Simulation summary

Task: estimate the DFT (PBEsol) result for Ag(Au) in monoclinic TiAu₄ (C2/m) (1 out of 24).
Answer: cell parameter a 9.116 Å, cell parameter along the b axis 3.957 Å, c-axis lattice parameter 6.455 Å, average distance from the impurity site to the 12 nearest atoms 2.860 Å and change in average atomic volume -0.060 %

Task: estimate the PBE+D3(BJ) result for a nanosheet of trigonal WSSe (P3̄m1) (thickness of 2 layers).
Answer: cleavage energy E_cl 0.62 J/m^2

Task: estimate the DFT-LDA result for hexagonal NaSnP (P6₃mc).
Answer: cell parameter a 3.835 Å, c-axis lattice parameter 11.38 Å, volumetric mass density 3.955 g/cm^3, nearest-neighbor distance averaged over all atoms 2.685 Å and shortest interatomic contact 2.577 Å
In experiments on it, a = 3.882, c = 11.68 Å (298 K, powder XRD).

Task: estimate the DFT-LDA result for TiSi3C4 (P3m1).
Answer: direction-averaged hole mass m_h (harmonic mean) 0.727 m0

Task: estimate the r2SCAN meta-GGA result for the (1 0 0) facet of orthorhombic Ti₂Mo₂CN₃ (Imm2) (4.3 Å thick film).
Answer: work function 3.80 eV

Q: What does DFT (PBEsol) give for trigonal GaBP₂ (P3m1) (remark: doubtful: the gap is so narrow that the bands may be inverted)?
A: The direction-averaged hole mass m_h (harmonic mean) is 0.314 m0.

Task: estimate the SevenNet-0 (machine-learned potential) result for V(Y)× in tetragonal YGaAl₂N₄ (P4̄2m) (32-atom supercell, referenced to the pure elements).
Answer: ΔE_f 7.45 eV

Q: What does DFT (PBEsol) give for the (0 1 0) facet of orthorhombic Pt₅NiGe₃Si (Amm2) (6.9 Å thick film)?
A: The nearest-neighbor distance averaged over all atoms is 2.400 Å, the film thickness t from the outermost nuclear positions is 5.187 Å and the shortest interatomic contact is 2.237 Å.

Q: What does r2SCAN meta-GGA give for the (112̄0) facet of trigonal MgHgZn₂O₄ (P3m1) (6.7 Å thick film)?
A: The CBM depth below vacuum is 4.67 eV.

Task: estimate the DFT-LDA result for the (112̄0) facet of rhombohedral caesium oxide (R3̄m) (6.4 Å thick film).
Answer: CBM depth below vacuum 1.10 eV
In experiments on Cs2O (R-3m), the electron affinity is 0.6 eV.

Task: estimate the r²SCAN+rVV10 result for a sheet of GeSb2S2Te2 (R3m) (1 layer) (remark: doubtful).
Answer: CBM depth below vacuum 4.99 eV

Task: estimate the DFT (PBEsol) result for the (10-10) surface of PdNiSi (P-62m) (10.7 Å film).
Answer: density of states N(E) averaged over approximately E_F ± 0.2 eV 0.342 states/eV per atom

Task: estimate the DFT (PBEsol) result for the (0 1 0) facet of orthorhombic FeNiB₂ (Pmn2₁) (10.4 Å thick film) (remark: doubtful).
Answer: density of states N(E) averaged over approximately E_F ± 0.2 eV 0.783 states/eV per atom

Task: estimate the DFT (PBE) result for monoclinic SnGe₃S₂Te₂ (Pm) (remark: doubtful).
Answer: static k value 105.9

Q: What does DFT (PBE) give for orthorhombic Sn₂Ge₂Hf₃SiO₁₆ (Pmm2) (remark: doubtful: it includes the strain energy of another functional's geometry)?
A: The SnGeSi₂O₈–SnGeHf₂O₈ mixing energy (Imm2 endmembers as reference) is 28.91 meV atom⁻¹.

Task: estimate the DFT (PBE) result for Mo4W2CoIr (Pm).
Answer: density of states N(E) averaged over approximately E_F ± 0.4 eV 1.135 states/eV per atom, spin polarization around the Fermi energy -7.10 %, maximum local spin moment 1.086 Bohr magnetons and Mo₆CoIr–W₆CoIr mixing energy (Pm3̄ endmembers as reference) -3.978 meV atom⁻¹

Q: What does rev-vdW-DF2 give for WC-type niobium mononitride?
A: The density of states N(E) averaged over approximately E_F ± 0.2 eV is 0.115 states/eV per atom.

Q: What does PET-OMat-S (machine-learned potential) give for the (112̄0) facet of trigonal Ti₂ZrCN₂ (P3m1) (6.2 Å thick film)?
A: The γ_surf is 2.61 J/m^2.

Task: estimate the PET-OMAD-S (machine-learned potential) result for the (0 1 0) facet of orthorhombic YSc₃InN₅ (Imm2) (9.2 Å thick film).
Answer: γ_surf 1.09 J/m^2

Q: What does DFT-LDA give for tetragonal NaLiGaH₂ (I4mm)?
A: The density of states N(E) averaged over approximately E_F ± 0.4 eV is 0.091 states/eV per atom.

Q: What does r²SCAN+D3(BJ) give for a nanosheet of rhombohedral Cd₂I₃Cl (R3̄m) (thickness of 2 layers)?
A: The ionization energy is 6.63 eV.

Task: estimate the DFT (PBE) result for the (0 0 1) facet of C49 titanium disilicide (Cmcm) (3.6 Å thick film).
Answer: density of states N(E) averaged over approximately E_F ± 0.2 eV 0.751 states/eV per atom

Task: estimate the DFT-LDA result for S(Br) in rhombohedral RbKBrI (R3m) (1 out of 7).
Answer: total spin moment per cell 0.998 Bohr magnetons and maximum local spin moment 0.448 Bohr magnetons

Q: What does DFT (PBEsol) give for V(Ti)× (site 2 of 4) in monoclinic Ti₂SiGe (P2₁/m) (supercell of 32 atoms)?
A: The density of states N(E) averaged over approximately E_F ± 0.4 eV is 0.511 states/eV per atom.

Task: estimate the MACE-MPA-0+D3(BJ) (machine-learned potential) result for tetragonal Al₄AsP₃O₁₆ (I4̄).
Answer: bulk modulus B 19 GPa

Q: What does DFT (PBEsol) give for a neutral Hf vacancy in HfCoNiSi2 (I-4m2) (25-atom cell, from the pure elements) (remark: doubtful: it includes the strain energy of another functional's geometry)?
A: The ΔE_f is 3.98 eV.

Task: estimate the PET-MAD-S 1.6 (machine-learned potential) result for the (112̄0) facet of 1H-CaAlSi (P6̄m2) (8.4 Å thick film).
Answer: γ_surf 1.13 J/m^2

Task: estimate the HSE06@PBE result for P(Se) in pseudocubic cadmium indium selenide (1 out of 16).
Answer: calculated maximum gap around the Fermi energy 1.366 eV, calculated ε(lowest unoccupied) − ε(highest occupied) 1.366 eV, total spin moment per cell 1 Bohr magnetons and maximum local spin moment 0.277 Bohr magnetons
Measurements on undoped CdIn2Se4 (P-42m) find a band gap of 1.55 eV (photocurrent spectral response in a photoelectrochemical cell).

Q: What does DFT (PBE) give for trigonal GeSiCSn (P3m1) (remark: doubtful: it includes the strain energy of another functional's geometry)?
A: The E_f is 0.42 eV atom⁻¹.

Q: What does r2SCAN meta-GGA give for the (1 1 0) facet of ferroelectric sodium nitrite (9.1 Å thick film)?
A: The nearest-neighbor distance averaged over all atoms is 1.545 Å, the film thickness t from the outermost nuclear positions is 6.895 Å and the shortest interatomic contact is 1.258 Å.

Q: What does optB86b-vdW give for monoclinic TiSnSSe₃ (Cm)?
A: The density of states N(E) averaged over approximately E_F ± 0.2 eV is 0.276 states/eV per atom.

Q: What does DFT (PBEsol) give for the (1 0 1) facet of tetragonal La₂Pd₂Cd (P4/mbm) (3.5 Å thick film)?
A: The γ_surf is 1.15 J/m^2.